Within r2SCAN+U, Ca3Co5O10 (P1) is found to have a density of 4.95 g/cm3 and a decomposition energy ΔEd (compound minus competing phases) of 86 meV per atom.

Within DFT-PBE, LaNdAsTe (P21/m) is found to have a density of 6.54 g/cm3 and an electronic density of states at the Fermi level N(EF) of 0.45 per eV per atom.

Li3Sn (R-3m) was studied in derived from the RPA on formation and cohesion (on PBEsol's orbitals), where its RPA-calculated energy of formation per atom of lithium equals -0.58 eV.

Within DFT-r2SCAN, KCaOsO4 (P4/nmm) is found to have a largest local moment of 1.07 μ_B, a μ0M of 0.00 T and an energetic preference for ferromagnetism over the lowest-lying alternative ordering of -152 meV per magnetic atom.

Within r2SCAN+rVV10, LiReMn2H6 (Fm-3m) is found to have a net magnetization of 0.00 Bohr magnetons per atom.

Li6AsI3 (P6_3mc) was studied in r2SCAN+D4, where its atomic volume equals 25.9 A^3/atom.

Within DFT-HSE06, Ba4Sr2Ta2O11 (Amm2) is found to have a net magnetization of 0.00 Bohr magnetons per atom.

Bi2SnSe4 (R-3m) was studied in r2SCAN+rVV10, where its enthalpy of formation equals -0.44 eV per atom.

ScRu2In (Fm-3m) was studied in DFT-r2SCAN, where its enthalpy of formation equals -0.30 eV per atom.

CaPb4Se5 (I4/m) was studied in r2SCAN+rVV10, where its enthalpy of formation equals -0.99 eV per atom.

Within DFT-r2SCAN, Li2BeP4O12 (P-421c) is found to have a net magnetization of 0.00 Bohr magnetons per atom.

Within DFT-r2SCAN, CrPt3 (P6_3/mmc) is found to have a net magnetization of 0.00 Bohr magnetons per atom. Measurements on Cr0.25Pt0.75 (Pm-3m) find a saturation moment per atom of 0.63 μB (spontaneous magnetization).

Within DFT-HSE06, CaPb(CO3)2 (R-3) is found to have a calculated smallest direct band-gap energy Eg,dir of 5.85 eV.

Within r2SCAN+U, AgNiRuO4 (P2/m) is found to have a net magnetization of 0.14 Bohr magnetons per atom.

LiMgBO3 (C2/c) was studied in PBE0, where its net magnetization equals 0.00 Bohr magnetons per atom.

Within DFT-r2SCAN, ThCr2Si2-type SrCo2Si2 (I4/mmm) is found to have an atomic volume of 16.5 A^3/atom.